Task: estimate the r2SCAN result for tetragonal Ni₄Au₃ (space group I4/mmm, tetragonal) (in the ferromagnetic phase).
Answer: a 2.784 Å, c lattice constant 24.55 Å, calculated density 14.41 g/cc and mean NN distance 2.517 Å

Task: estimate the r2SCAN result for tetragonal Pb₂SnZnTe₄ (space group P4/mmm, tetragonal) (at p = 4 GPa).
Answer: a 4.379 Å, c lattice constant 12.27 Å, calculated density 7.827 g/cc, mean NN distance 2.980 Å, shortest Pb–neighbor distance in the first coordination shell 3.010 Å and first-shell Pb bond distance (max.) 3.126 Å

Q: What does r2SCAN give for rhombohedral SbNiF₆ (space group R3̄, rhombohedral) (at p = 1.5 GPa)?
A: The a is 5.025 Å, the c lattice constant is 14.12 Å, the calculated density is 4.749 g/cc, the mean NN distance is 1.988 Å, the shortest Ni–neighbor distance in the first coordination shell is 1.983 Å and the first-shell Ni bond distance (max.) is 1.983 Å.

Task: estimate the r2SCAN result for orthorhombic Ag₂Zn₅Al (space group Pbam, orthorhombic) (+1% equibiaxial strain in (010)).
Answer: a 5.712 Å, lattice parameter b 10.78 Å, c lattice constant 3.971 Å, calculated density 7.735 g/cc, mean NN distance 2.690 Å and shortest Zn–neighbor distance in the first coordination shell 2.687 Å

Task: estimate the r2SCAN result for trigonal Ga₆NP₄As (space group P3m1, trigonal) (at p = 2.5 GPa).
Answer: a 3.742 Å, c lattice constant 18.45 Å, calculated density 4.684 g/cc, mean NN distance 2.248 Å, shortest Ga–neighbor distance in the first coordination shell 1.952 Å and first-shell Ga bond distance (max.) 2.425 Å

Task: estimate the PBEsol result for tetragonal Ba₃EuTi₄O₁₀ (space group I4/mmm, tetragonal).
Answer: a 5.560 Å, c lattice constant 16.01 Å, calculated density 6.144 g/cc and mean NN distance 2.131 Å

Q: What does r2SCAN give for orthorhombic Hf₃NbCN₂ (space group Imm2, orthorhombic) (uniaxially strained by -1% along [001])?
A: The a is 4.445 Å, the lattice parameter b is 4.564 Å, the c lattice constant is 9.013 Å, the calculated density is 12.14 g/cc, the mean NN distance is 2.194 Å and the shortest C–neighbor distance in the first coordination shell is 2.227 Å.

Task: estimate the PBEsol result for TaTiMn4B2 (space group Amm2) (+1.6% uniaxial strain along [100]).
Answer: a 6.703 Å, lattice parameter b 2.910 Å, c lattice constant 8.699 Å, calculated density 9.202 g/cc, mean NN distance 2.161 Å and shortest B–neighbor distance in the first coordination shell 2.090 Å

Task: estimate the PBEsol result for tetragonal Na₂Zn₇Al (space group P4̄m2, tetragonal) (remark: doubtful: the k-mesh, or the interpolation on it, may be too coarse).
Answer: a 3.896 Å and c lattice constant 11.84 Å

Q: What does HSE06 give for chalcopyrite zinc silicon diphosphide (space group I4̄2d, tetragonal) (-2.4% equibiaxial strain in (110))?
A: The a is 5.380 Å, the c lattice constant is 10.21 Å, the calculated density is 3.494 g/cc, the mean NN distance is 2.252 Å, the shortest Zn–neighbor distance in the first coordination shell is 2.338 Å and the first-shell Zn bond distance (max.) is 2.369 Å.
Experiment gives unstrained ZnSiP2 (I-42d) a density of 3.39 g/cm³ (X-ray). Experiment gives unstrained ZnSiP2 (chalcopyrite, I-42d) a = 5.399, c = 10.45 Å (single crystal X-ray diffraction).

Q: What does r2SCAN give for Pd6Ni2AgSn3 (space group C2/m)?
A: The a is 9.646 Å, the lattice parameter b is 5.667 Å, the c lattice constant is 6.847 Å, the calculated density is 10.83 g/cc, the mean NN distance is 2.750 Å and the β (conventional cell) is 91.32 deg.

Task: estimate the PBEsol result for orthorhombic PtCu₃ (space group Pmm2, orthorhombic) (uniaxially strained by -1% along [010]).
Answer: a 2.753 Å, lattice parameter b 4.170 Å, c lattice constant 4.351 Å, calculated density 12.82 g/cc, mean NN distance 2.558 Å and shortest Cu–neighbor distance in the first coordination shell 2.549 Å

Task: estimate the PBEsol result for orthorhombic LiSnNO (space group Pmmn, orthorhombic).
Answer: a 3.149 Å, lattice parameter b 4.303 Å, c lattice constant 6.303 Å, calculated density 6.054 g/cc and mean NN distance 2.149 Å

Task: estimate the HSE06 result for Ca2HfTiO6 (space group I4/m) (at 6 GPa).
Answer: a 5.421 Å, c lattice constant 7.898 Å, calculated density 5.760 g/cc, mean NN distance 2.038 Å, shortest Ti–neighbor distance in the first coordination shell 1.926 Å and first-shell Ti bond distance (max.) 1.933 Å

Task: estimate the PBEsol result for rhombohedral Sb₂AsTe (space group R3̄m, rhombohedral).
Answer: a 4.124 Å, c lattice constant 21.92 Å, calculated density 6.885 g/cc and mean NN distance 2.950 Å

Q: What does r2SCAN give for Sn2Ge3S2Se3 (space group R3m)?
A: The a is 3.951 Å, the c lattice constant is 54.37 Å, the calculated density is 5.125 g/cc and the mean NN distance is 2.662 Å.

Q: What does HSE06 give for trigonal Al₅InP₂As₄ (space group P3m1, trigonal)?
A: The a is 4.011 Å, the c lattice constant is 19.71 Å, the calculated density is 3.696 g/cc, the mean NN distance is 2.439 Å, the shortest In–neighbor distance in the first coordination shell is 2.549 Å and the first-shell In bond distance (max.) is 2.551 Å.

Task: estimate the HSE06 result for monoclinic Zn₄In₂AsPN₈ (space group Pm, monoclinic).
Answer: a 5.278 Å, lattice parameter b 6.471 Å, c lattice constant 5.599 Å, calculated density 6.158 g/cc, mean NN distance 1.851 Å and β (conventional cell) 90.13 deg

Task: estimate the r2SCAN result for rhombohedral IrCo₆ (space group R3̄m, rhombohedral).
Answer: a 2.563 Å, c lattice constant 42.88 Å, calculated density 11.15 g/cc and mean NN distance 2.490 Å

Task: estimate the r2SCAN result for tetragonal ZrPd₂Cu (space group I4/mmm, tetragonal) (-3% equibiaxial strain in (110)).
Answer: a 3.979 Å, c lattice constant 7.599 Å, calculated density 10.16 g/cc, mean NN distance 2.731 Å, shortest Zr–neighbor distance in the first coordination shell 2.731 Å and first-shell Zr bond distance (max.) 2.893 Å

Task: estimate the r2SCAN result for stannite Cu₂CdGeTe₄ (uniaxially strained by +2% along [001]).
Answer: a 6.139 Å, c lattice constant 12.23 Å, calculated density 5.925 g/cc, mean NN distance 2.618 Å, shortest Cd–neighbor distance in the first coordination shell 2.841 Å and first-shell Cd bond distance (max.) 2.841 Å
In the lab, unstrained Cu2CdGeTe4 (stannite, I-42m) shows a density of 6.12 g/cm³ (300 K, X-ray). In the lab, unstrained Cu2CdGeTe4 (tetragonal, I-42m) shows a = 6.127 Å (X-ray diffraction).

Q: What does r2SCAN give for orthorhombic V₂TaNbO₈ (space group Cmm2, orthorhombic) (in the ferromagnetic phase)?
A: The a is 6.613 Å, the lattice parameter b is 6.618 Å, the c lattice constant is 6.057 Å, the calculated density is 6.311 g/cc and the mean NN distance is 1.963 Å.

Q: What does r2SCAN give for monoclinic In₅AlP₄Sb₂ (space group Cm, monoclinic) (uniaxially strained by +0.5% along [010])?
A: The a is 22.25 Å, the lattice parameter b is 4.306 Å, the c lattice constant is 7.391 Å, the calculated density is 4.817 g/cc, the mean NN distance is 2.547 Å and the shortest Sb–neighbor distance in the first coordination shell is 2.634 Å.

Q: What does r2SCAN give for rhombohedral Y₄N₃ (space group R3̄m, rhombohedral)?
A: The a is 3.488 Å, the c lattice constant is 34.58 Å, the calculated density is 5.437 g/cc, the mean NN distance is 2.384 Å, the shortest N–neighbor distance in the first coordination shell is 2.349 Å and the first-shell N bond distance (max.) is 2.535 Å.